First-principles data

K2SrO4 (No. 72) / DD-r2SCANH with spin-orbit coupling / calculated E_gap: 6.9 eV
manganese(II) tantalate (MnTa2O6) (No. 162) / r2SCAN+U / calculated E_gap: 3.3 eV
ordered BaAs0.5P2.5 (No. 8) / HSE06 with spin-orbit coupling / calculated E_gap: 0.3 eV
defect chalcopyrite magnesium gallium selenide / HSEsol / calculated E_gap: 2.9 eV [expt.: band gap = 2.96 eV (defect chalcopyrite-like, tetragonal, powder, 300 K, UV-Vis-NIR diffuse reflectance)]
Ta3W6As (P4/mmm) / r2SCAN / calculated E_gap: 0.0 eV
Al2BeNi4Si (No. 1), without spin polarization / r2SCAN / calculated E_gap: 0.0 eV
aluminium metaborate (AlB3O6) (No. 14) / HSE06 / calculated E_gap: 7.1 eV
EuAg2SnSe4 (I222) / r2SCAN+rVV10 / calculated E_gap: 0.1 eV
Mg5BaP4 (No. 13) / HSE06 / calculated E_gap: 2.1 eV
Li2WO4-IV (C2/c) / PBE / calculated E_gap: 3.6 eV [expt.: Li2WO4 (R-3): optical gap = 3.5 eV (indirect allowed Tauc fit, UV-Vis Kubelka-Munk Tauc plot)]
sodium metaphosphate (NaPO3) (No. 5) / HSE06 / calculated E_gap: 7.1 eV
NaRb2P (No. 194) / DD-RSH-CAM with spin-orbit coupling / calculated E_gap: 1.2 eV
holmium oxide hydroxide (HoO(OH)) (No. 31) / HSE06 (remark: 4f levels left out) / calculated E_gap: 6.6 eV
LiInGeSe4 (I-4), start: r²SCAN / GW (G0W0 from r2SCAN) / calculated E_gap: 3.3 eV
Tl2Cd3C4N8 (No. 12) / HSE06 / calculated E_gap: 2.4 eV
CdC2O5 (No. 5) / HSE06 / calculated E_gap: 5.6 eV
Ca3AsBr3 (Pm-3m) / HSE06 / calculated E_gap: 2.5 eV
Fe3Sr2O4Cl2 (No. 139) / r2SCAN+U / calculated E_gap: 2.3 eV
Bi2LuLiNa2 (No. 115) / HSE06 / calculated E_gap: 1.7 eV
TaKB2O6 (No. 9) / HSE06 / calculated E_gap: 5.3 eV
Li4CaCdO4 (P-3m1) / HSE06 / calculated E_gap: 4.3 eV
AlCo3Fe4 (No. 166) / r2SCAN / calculated E_gap: 0.0 eV
GaKCs2Br6 (No. 225) / HSE06 / calculated E_gap: 3.4 eV
CaIn2Te4 (I-4) / HSE06 / calculated E_gap: 2.2 eV